PBEsol run on tetragonal FeScBC (space group P4mm, tetragonal) finished: mean atomic volume = 10.6 Å^3/atom
LDA run on TiInP2 (space group P4/mmm) finished: mean atomic volume = 17.6 Å^3/atom
PBEsol run on monoclinic Be3CdSe2Te2 (space group Pm, monoclinic) finished: mean atomic volume = 22.2 Å^3/atom
r2SCAN run on beta-pyrochlore Os2CsO6, biaxial ε_∥ = +3%, (001) plane finished: mean atomic volume = 15.2 Å^3/atom
rev-vdW-DF2 run on orthorhombic ferrous telluride (space group Cmme, orthorhombic) finished: mean atomic volume = 21.8 Å^3/atom [observed: FeTe (P63/mmc): volume 17.67 Å³/atom (diffraction)]
PBEsol run on Mn3PtNi2Sb3 (space group P3m1), -3% biaxial strain in the (0001) plane finished: mean atomic volume = 16.9 Å^3/atom
r2SCAN run on cubic InCuPt (space group F-43m, cubic) finished: mean atomic volume = 17.6 Å^3/atom
r2SCAN run on tetragonal Bi2LaLi (space group P4/nmm, tetragonal) finished: mean atomic volume = 28.7 Å^3/atom
optB86b-vdW run on orthorhombic CoRu2 (space group Fmmm, orthorhombic) finished: mean atomic volume = 13.1 Å^3/atom
MACE-MPA-0 (machine-learned potential) run on trigonal Fe2Mn (space group P-3m1, trigonal), biaxial ε_∥ = +0.75%, (0001) plane finished: mean atomic volume = 11.2 Å^3/atom
PET-OMAD-S (machine-learned potential) run on rhombohedral ordered Mg0.5Zn0.5O (space group R-3m, rhombohedral) finished: mean atomic volume = 9.5 Å^3/atom
PET-OMat-S+D3(BJ) (machine-learned potential) run on yttrium zirconate pyrochlore finished: mean atomic volume = 13.1 Å^3/atom
PET-MAD-S 1.6 (machine-learned potential) run on theta-CuAl2 (space group I4/mcm, tetragonal), pressure: 9 GPa finished: mean atomic volume = 13.5 Å^3/atom [observed: CuAl2 (I4/mcm) at ambient pressure: volume 14.96 Å³/atom (diffraction)]
PBEsol run on orthorhombic ZrWSi2 (space group Pmc2_1, orthorhombic) (remark: doubtful: it relaxed to a cell whose proportions differ from the given one's by over 8%) finished: mean atomic volume = 15.5 Å^3/atom
PET-MAD-S 1.6 (machine-learned potential) run on rhombohedral Ti7C3N4 (space group R3m, rhombohedral), biaxial ε_∥ = +0.75%, (11-20) plane finished: mean atomic volume = 9.9 Å^3/atom
PBEsol run on monoclinic InSn (space group C2/m, monoclinic) finished: mean atomic volume = 26.1 Å^3/atom